DFT results

DFT (r2SCAN) run on TiMn2Ga (Fm-3m, #225), +1.2% (001) biaxial strain (remark: doubtful) finished: mean atomic volume = 14.4 Å³ per atom
hybrid DFT (HSE06) run on HfNb2 (Cmcm, #63) finished: mean atomic volume = 19.4 Å³ per atom
PET-OMat-S (machine-learned potential) run on FeAl (Imma), +1% biaxial strain in the (001) plane finished: mean atomic volume = 12.7 Å³ per atom [measured: unstrained FeAl (Pm-3m): volume 12.32 Å³/atom (diffraction)]
DFT (r2SCAN) run on CdO (R3m, #160), uniaxial strain ε = +1% along [0001] finished: mean atomic volume = 16.3 Å³ per atom [measured: unstrained CdO (Fm-3m): volume 12.95 Å³/atom (diffraction)]
hybrid DFT (HSE06) run on Rh10SnPb (C2/m, #12), uniaxial strain ε = -1% along [100] finished: mean atomic volume = 14.6 Å³ per atom
SevenNet-0 (machine-learned potential) run on GaAl3P2Bi2 (R3m) finished: mean atomic volume = 26.4 Å³ per atom
DFT (PBEsol) run on Ti3Ni2Ag3 (P-62m, #189) finished: mean atomic volume = 14.9 Å³ per atom
Stillinger-Weber (force field) run on CdHgS2 (R3m, #160), at 3 GPa finished: mean atomic volume = 23.9 Å³ per atom
DFT (r2SCAN) run on Cd2Hg2ZnSe5 (Cm, #8), -0.75% (001) biaxial strain finished: mean atomic volume = 27.6 Å³ per atom
r²SCAN+D3(BJ)-ATM run on MgZnSn2As4 (I-4), -1% biaxial strain in the (100) plane finished: mean atomic volume = 25.9 Å³ per atom
DFT (PBEsol) run on rock-salt HfN (Fm-3m), +2% biaxial strain in the (111) plane finished: mean atomic volume = 11.7 Å³ per atom [measured: unstrained HfN (Fm-3m): volume 11.53 Å³/atom (diffraction)]
DFT (PBEsol) run on In2BrCl (Pm, #6) finished: mean atomic volume = 29.0 Å³ per atom
DFT (LDA) run on CsCdHgGaSe4 (C2) finished: mean atomic volume = 29.0 Å³ per atom
DFT (r2SCAN) run on Ag2SiS3 (Cc, #9), at 8 GPa finished: mean atomic volume = 18.1 Å³ per atom
DFT (PBEsol) run on Pt7Au (Fm-3m, #225) finished: mean atomic volume = 15.3 Å³ per atom
DFT (r2SCAN) run on Mo2WB6 (R-3m, #166) finished: mean atomic volume = 8.8 Å³ per atom
DFT (r2SCAN) run on Ta2O5 (Pmmn, #59), uniaxial strain ε = -1.5% along [010] finished: mean atomic volume = 13.7 Å³ per atom [measured: unstrained Ta2O5 (Pmmm): volume 12.73 Å³/atom (diffraction)]
DFT (r2SCAN) run on HfZr2N2 (Immm, #71) finished: mean atomic volume = 14.4 Å³ per atom
DFT (r2SCAN) run on In2AsSb (P4/nmm) finished: mean atomic volume = 26.8 Å³ per atom
PET-OMAD-S (machine-learned potential) run on Ge3Si5 (R3m, #160), uniaxial strain ε = -1.6% along [0001] finished: mean atomic volume = 20.7 Å³ per atom
TM run on HfGeTe (P4/nmm, #129) finished: mean atomic volume = 20.6 Å³ per atom [measured: volume 21.22 Å³/atom (diffraction)]
SevenNet-0 (machine-learned potential) run on AlCu (Cmmm, #65) finished: mean atomic volume = 15.4 Å³ per atom [measured: AlCu (C2/m): volume 14.03 Å³/atom (diffraction)]
mBEEF run on GeSi3 (P3m1, #156), -2.4% (0001) biaxial strain finished: mean atomic volume = 19.6 Å³ per atom
PBEsol+D3(BJ) run on Na4BaBi2 (R-3m) finished: mean atomic volume = 30.2 Å³ per atom